{"compound": "rhombohedral Pd2AuBi4 intermetallic", "space_group": "R-3m", "system": "pressure: 1 GPa", "method": "GGA-PBEsol", "average volume per atom [A^3/atom]": 24}
{"compound": "Zr3NbSi2", "space_group": "Cmcm", "method": "PET-OMAD-S (machine-learned potential)", "average volume per atom [A^3/atom]": 18}
{"compound": "La2Ru3CoIn4", "space_group": "P-4m2", "method": "PET-OMat-S (machine-learned potential)", "average volume per atom [A^3/atom]": 23}
{"compound": "elpasolite Cs2KCrF6", "measured": "volume 18.25 Å³/atom (diffraction)", "method": "MS-B86bl", "average volume per atom [A^3/atom]": 20}
{"compound": "tetragonal Ce2ZnNiN (cerium zinc nickel nitride)", "space_group": "P4/mmm", "method": "r²SCAN", "average volume per atom [A^3/atom]": 18}
{"compound": "trigonal CaSnSeO6", "space_group": "P312", "method": "GGA-PBEsol", "average volume per atom [A^3/atom]": 13}
{"compound": "SiH4", "space_group": "C2/c", "system": "at 2 GPa", "method": "LDA", "average volume per atom [A^3/atom]": 9}
{"compound": "tetragonal Ag2CuPTe4", "space_group": "I-4", "method": "GGA-PBEsol", "average volume per atom [A^3/atom]": 28}
{"compound": "monoclinic Sc2AlGaN4 (scandium aluminum gallium nitride)", "space_group": "Pm", "method": "r²SCAN", "average volume per atom [A^3/atom]": 13}
{"compound": "GaAsO4", "space_group": "C2221", "measured": "GaAsO4 (P3121): volume 13.61 Å³/atom (173 K, diffraction)", "method": "r²SCAN", "average volume per atom [A^3/atom]": 15}
{"compound": "triclinic Hf3PtSe8 (hafnium platinum selenide)", "space_group": "P1", "system": "(001) in-plane biaxial strain of -2%", "method": "rev-vdW-DF2", "average volume per atom [A^3/atom]": 23}
{"compound": "rhombohedral GaIn3AlN5 (gallium indium aluminum nitride)", "space_group": "R3m", "system": "under uniaxial strain of -2.25% in the [11-20] direction", "method": "HSE", "average volume per atom [A^3/atom]": 13}
{"compound": "tetragonal Ca4BiSe2Cl", "space_group": "I4/mmm", "method": "SCAN+rVV10", "average volume per atom [A^3/atom]": 28}
{"compound": "hexagonal Pd3Pt intermetallic", "space_group": "P63/mmc", "method": "GGA-PBEsol", "average volume per atom [A^3/atom]": 15}
{"compound": "hexagonal NaScS2 (sodium scandium sulfide)", "space_group": "P63/mmc", "method": "LDA", "average volume per atom [A^3/atom]": 19}
{"compound": "rhombohedral titanium diselenide", "space_group": "R-3m", "measured": "TiSe2 (P-3m1): volume 21.60 Å³/atom (diffraction)", "method": "rev-vdW-DF2", "average volume per atom [A^3/atom]": 22}